{"formula": "3C-AlN", "case": "temperature: 300", "xc": "DFT (r2SCAN)", "lattice contribution to the c-axis thermal conductivity at 300 K from Boltzmann transport theory at the r2SCAN level [W/(m·K)]": 312.63, "expt.": "AlN (P63mc): thermal conductivity = 285 W/(m K) (295 K)"}
{"formula": "P8PbZn", "sg": "P4/nmm, #129", "case": "temperature: 300", "xc": "DFT (r2SCAN)", "lattice contribution to the c-axis thermal conductivity at 300 K from Boltzmann transport theory at the r2SCAN level [W/(m·K)]": 2.23}
{"formula": "BaBiCuTe3", "sg": "Pnma, #62", "case": "temperature: 300", "xc": "DFT (r2SCAN)", "lattice contribution to the c-axis thermal conductivity at 300 K from Boltzmann transport theory at the r2SCAN level [W/(m·K)]": 0.40}
{"formula": "NaBiTeSe", "sg": "R3m", "case": "temperature: 300", "xc": "DFT (r2SCAN)", "lattice contribution to the c-axis thermal conductivity at 300 K from Boltzmann transport theory at the r2SCAN level [W/(m·K)]": 0.61}
{"formula": "α-Cl2Mg", "case": "temperature: 300", "xc": "r²SCAN+rVV10", "lattice contribution to the c-axis thermal conductivity at 300 K from Boltzmann transport theory at the r2SCAN level [W/(m·K)]": 1.41}
{"formula": "PdB5P7O26", "sg": "P2", "case": "temperature: 300", "xc": "DFT (r2SCAN)", "lattice contribution to the c-axis thermal conductivity at 300 K from Boltzmann transport theory at the r2SCAN level [W/(m·K)]": 17.26}
{"formula": "ordered Al2Ge0.5Si0.5As2", "sg": "R3m, #160", "case": "temperature: 300", "xc": "DFT (r2SCAN)", "lattice contribution to the c-axis thermal conductivity at 300 K from Boltzmann transport theory at the r2SCAN level [W/(m·K)]": 70.77}
{"formula": "B2CoO6Sc", "sg": "R-3, #148", "case": "temperature: 300", "xc": "DFT (r2SCAN)", "lattice contribution to the c-axis thermal conductivity at 300 K from Boltzmann transport theory at the r2SCAN level [W/(m·K)]": 20.47, "r2SCAN-calculated κ_ph/CLTE at T = 300 K [MW/m]": 5.44}
{"formula": "Cu4MgNb2Te8", "sg": "I-4m2", "case": "temperature: 300", "xc": "DFT (r2SCAN)", "lattice contribution to the c-axis thermal conductivity at 300 K from Boltzmann transport theory at the r2SCAN level [W/(m·K)]": 1.39}
{"formula": "O12Sc2Sn3Te", "sg": "Cmmm, #65", "case": "temperature: 300", "xc": "DFT (r2SCAN)", "lattice contribution to the c-axis thermal conductivity at 300 K from Boltzmann transport theory at the r2SCAN level [W/(m·K)]": 26.45, "increase in κ_L from natural abundance to isotopically pure at 300 K in r2SCAN [%]": 2.7}
{"formula": "CaMgSn2O6", "sg": "R3", "case": "temperature: 300", "xc": "DFT (r2SCAN)", "lattice contribution to the c-axis thermal conductivity at 300 K from Boltzmann transport theory at the r2SCAN level [W/(m·K)]": 7.40}
{"formula": "F5KNi", "sg": "P2_12_12_1, #19", "case": "temperature: 300", "xc": "DFT (r2SCAN)", "lattice contribution to the c-axis thermal conductivity at 300 K from Boltzmann transport theory at the r2SCAN level [W/(m·K)]": 1.19}
{"formula": "MgSb2", "sg": "I4_122, #98", "case": "temperature: 300", "xc": "r²SCAN+rVV10", "lattice contribution to the c-axis thermal conductivity at 300 K from Boltzmann transport theory at the r2SCAN level [W/(m·K)]": 4.23}
{"formula": "LiNbO3-type O3TiZn", "sg": "R3c, #161", "case": "temperature: 300", "xc": "DFT (r2SCAN)", "lattice contribution to the c-axis thermal conductivity at 300 K from Boltzmann transport theory at the r2SCAN level [W/(m·K)]": 5.68}
{"formula": "AlAs2BrRb2Zn", "sg": "I-4m2, #119", "case": "temperature: 300", "xc": "DFT (r2SCAN)", "lattice contribution to the c-axis thermal conductivity at 300 K from Boltzmann transport theory at the r2SCAN level [W/(m·K)]": 0.54}
{"formula": "Cs4Ga2SnTe8Zn", "sg": "Cc, #9", "case": "temperature: 300", "xc": "DFT (r2SCAN)", "lattice contribution to the c-axis thermal conductivity at 300 K from Boltzmann transport theory at the r2SCAN level [W/(m·K)]": 0.17}